With r2SCAN+rVV10, we obtain for C2HAg2ClN2S2 (P21/c) a shear modulus of elasticity of 6.7 GPa, a Young's modulus (Y) of 18.5 GPa, a lateral contraction ratio ν of 0.39, a D_calc of 3.73 g/cm3, a bulk modulus B of 23.8 GPa and a universal anisotropic index of 5.1.
Calculations on AgSc2Se4 (Fd-3m) with r2SCAN+rVV10 yield a shear modulus of elasticity of 11.2 GPa, a Young's modulus (Y) of 31.9 GPa, a lateral contraction ratio ν of 0.42, a D_calc of 4.96 g/cm3, a bulk modulus B of 64.6 GPa and a universal anisotropic index of 1.1.
With r2SCAN+rVV10, we obtain for VSe2 (R3m) a shear modulus of elasticity of 25.4 GPa, a Young's modulus (Y) of 63.7 GPa, a lateral contraction ratio ν of 0.25, a D_calc of 5.63 g/cm3, a bulk modulus B of 33.9 GPa and a universal anisotropic index of 3.8. In the lab, VSe2 (1T trigonal, P-3m1) shows a bulk modulus of 46.5 GPa (300 K, high-pressure powder x-ray diffraction).
Calculations on Ba5PtAu2O (Cmc2_1) with r2SCAN yield a shear modulus of elasticity of 9.7 GPa, a Young's modulus (Y) of 25.5 GPa, a lateral contraction ratio ν of 0.32, a D_calc of 6.86 g/cm3, a bulk modulus B of 22.1 GPa and a universal anisotropic index of 0.92.
Calculations on Ta2WMo6 (C2/m) with r2SCAN yield a shear modulus of elasticity of 116 GPa, a Young's modulus (Y) of 303 GPa, a lateral contraction ratio ν of 0.31, a D_calc of 12.8 g/cm3, a bulk modulus B of 263 GPa and a universal anisotropic index of 0.23.
Calculations on TmTc2 (P6_3/mmc) with r2SCAN yield a shear modulus of elasticity of 15.8 GPa, a Young's modulus (Y) of 46.2 GPa, a lateral contraction ratio ν of 0.46, a D_calc of 11.3 g/cm3, a bulk modulus B of 185 GPa and a universal anisotropic index of 2.8.
Calculations on PaOICl (R3m) with r2SCAN+rVV10 yield a shear modulus of elasticity of 21.8 GPa, a Young's modulus (Y) of 56.7 GPa, a lateral contraction ratio ν of 0.30, a D_calc of 7.01 g/cm3, a bulk modulus B of 30.8 GPa and a universal anisotropic index of 5.5.
With r2SCAN, we obtain for NbPd7Sb2 (I4/mmm) a shear modulus of elasticity of 42.2 GPa, a Young's modulus (Y) of 116 GPa, a lateral contraction ratio ν of 0.37, a D_calc of 10.2 g/cm3, a bulk modulus B of 151 GPa and a universal anisotropic index of 2.1.